Computed values

According to PBE, TiSi2O6 (C222) (+1% biaxial strain in the (001) plane) has an atomic volume of 16.3 A^3/atom.

At the PBE level, Ti$_{2}$SiGe (P2/m, monoclinic) shows a formation enthalpy of -0.49 eV atom⁻¹.

At the SevenNet-l3i5 (machine-learned potential) level, Zn2SnGeO6 (R3) shows a lowest q = 0 optical phonon frequency ν$_{opt}$ (minus sign if imaginary) of 108.0 cm^-1.

According to PBEsol, MoZr$_{3}$C$_{4}$ (C2/m, monoclinic) (+3% uniaxial deformation along [001]) has a lattice parameter a of 10.68 angstrom, a cell length b of 3.216 angstrom, a cell parameter along the c axis of 5.763 angstrom, a ρ of 7.135 g/cm3, an average nearest-neighbor distance ⟨d$_{NN}$⟩ of 2.263 angstrom and a minimum first-shell coordination distance d$_{min}$ of C of 2.230 angstrom.

At the MACE-MPA-0 (machine-learned potential) level, CoMnSc (Amm2, orthorhombic) (biaxially strained by +1% in the (100) plane) shows an E$_{strained}$ − E$_{unstrained}$ of 2.098 meV/atom and a direction-averaged in-plane stress σ$_{ip}$ (positive for tension) of 2.359 GPa.

According to SevenNet-l3i5+D3(BJ) (machine-learned potential), Y$_{2}$InScO$_{6}$ (R3, rhombohedral) has a bulk elastic modulus of 149 GPa.

At the PBEsol+D3 level, Cd3H4O5 (P-3m1) shows a calculated direct band gap of 0.921 eV.

At the PBE+D3(BJ) level, ZnTe (F-43m) (+2.4% biaxial strain in the (001) plane) shows an E$_{strained}$ − E$_{unstrained}$ of 6.122 meV/atom and a direction-averaged in-plane stress σ$_{ip}$ (positive for tension) of 1.377 GPa.

At the WC level, GdB6 (Pm-3m) shows a net magnetization of 1.02 μ_B/atom.

According to rev-vdW-DF2, BaSiN$_{2}$ (P-6m2, hexagonal) has an atomic volume of 22.8 A^3/atom. As measured, BaSiN2 (Cmce) has a volume of 15.09 Å³/atom (150 K, diffraction).

According to MACE-MPA-0 (machine-learned potential), NiCo$_{3}$Si$_{8}$ (Pmmm, orthorhombic) has an atomic volume of 13.0 A^3/atom.

At the PBEsol level, CrNbS4 (Cmmm) (spins ferromagnetic) shows a density of states within about 0.4 eV of the Fermi energy of 0.525 states/eV per atom, an electron spin polarization in an energy window around E$_{F}$ of 26.80 % and a largest atomic spin magnetic moment of 2.119 μB.

At the PBE level, ZnPbPAs (I212121) shows a ρ of 6.008 g/cm3, an average nearest-neighbor distance ⟨d$_{NN}$⟩ of 2.494 angstrom, a lattice parameter a of 5.888 angstrom, a cell length b of 5.919 angstrom, a cell parameter along the c axis of 12.01 angstrom and an avg. NN distance at the Pb site (4 neighbors) of 2.706 angstrom.

According to PBEsol, MgGeSi$_{2}$N$_{4}$ (I-4, tetragonal) has a lattice parameter a of 4.828 angstrom, a cell parameter along the c axis of 7.810 angstrom, a ρ of 3.815 g/cm3, an average nearest-neighbor distance ⟨d$_{NN}$⟩ of 1.869 angstrom, a minimum first-shell coordination distance d$_{min}$ of Mg of 2.177 angstrom and a longest Mg–neighbour distance in the first coordination sphere of 2.177 angstrom.

At the HSE06@PBE level, NaSbTe$_{2}$ (R-3m, rhombohedral) (+3.6% axial strain along [0001] at fixed cross-section) shows a calculated direct band gap of 1.550 eV. In the lab, unstrained NaSbTe2 (alloy, Fm-3m) shows a band gap of 0.47 eV.

At the GFN1-xTB (tight binding) level, GeSi4 (C2/m) (+3% uniaxial strain along [010]) shows an atomic volume of 22.7 A^3/atom.

At the BLYP level, cubic PbTiO3 (Pm-3m) (started as Pmmm) shows an energy relative to the P4mm phase of 56.12 meV/atom.

At the PBE level, alpha-GeTe (R3m) (-0.5% biaxial strain in the (11-20) plane) shows an E$_{strained}$ − E$_{unstrained}$ of 0.325 meV/atom and a direction-averaged in-plane stress σ$_{ip}$ (positive for tension) of -0.362 GPa.

At the PET-MAD-S 1.6+D3(BJ) (machine-learned potential) level, RuSi (P213) (on the lattice of FeSi) shows a lowest q = 0 optical phonon frequency ν$_{opt}$ (minus sign if imaginary) of 212.4 cm^-1.

At the bond-order (force field) level, wurtzite cadmium selenide ((11-20)-plane biaxial strain: +1.6%, cell clamped out of plane) shows a lowest q = 0 optical phonon frequency ν$_{opt}$ (minus sign if imaginary) of 56.87 cm^-1.

At the HSE06@PBE level, AlIn$_{2}$YO$_{6}$ (R3, rhombohedral) (+0.8% uniaxial deformation along [0001]) shows a calculated direct band gap of 3.939 eV.

At the r2SCAN level, Ti$_{2}$ZrHfN$_{4}$ (Cmme, orthorhombic) shows a formation enthalpy of -1.95 eV atom⁻¹.

According to PBEsol, SnAl$_{2}$SrO$_{6}$ (I-42m, tetragonal) has a formation enthalpy of -2.58 eV atom⁻¹.

According to PBEsol, MnHgTe$_{2}$ (Pmmm, orthorhombic) (remark: doubtful) has an atomic volume of 25.2 A^3/atom.

According to r2SCAN, copper(I) selenide (Cmcm, orthorhombic) has a formation enthalpy of -0.08 eV atom⁻¹. Experiment gives Cu2Se (α) a formation enthalpy of -59.3 kJ/mol (298.15 K, direct synthesis calorimetry).

According to PBE, GaScN$_{2}$ (P-4m2, tetragonal) has a lowest q = 0 optical phonon frequency ν$_{opt}$ (minus sign if imaginary) of 194.3 cm^-1.

According to PET-OMat-S (machine-learned potential), SnSiC$_{2}$ (P3m1, trigonal) has a bulk elastic modulus of 157 GPa.

According to PET-OMAD-S (machine-learned potential), Al$_{4}$P$_{3}$Sb (Amm2, orthorhombic) has a lowest q = 0 optical phonon frequency ν$_{opt}$ (minus sign if imaginary) of 57.74 cm^-1.

According to LDA, CuAu-ordered InGaSb2 (P-4m2) (+0.5% biaxial strain in the (001) plane) (remark: without LO-TO splitting) has a highest-frequency Γ mode without LO–TO splitting of 205 cm^-1.

At the r2SCAN+rVV10 level, a sheet of NbWTe4 shows a density of states within about 0.2 eV of the Fermi energy of 0.601 states/eV per atom.

At the HSE06 level, aluminum tantalate (P-4m2, tetragonal) shows a calculated VBM–CBM gap of 4.49 eV.

At the LDA level, TiO2 (P42/mnm) (on the lattice of VO2) shows an average nearest-neighbor distance ⟨d$_{NN}$⟩ of 1.873 angstrom and an avg. NN distance at the Ti site (6 neighbors) of 1.889 angstrom.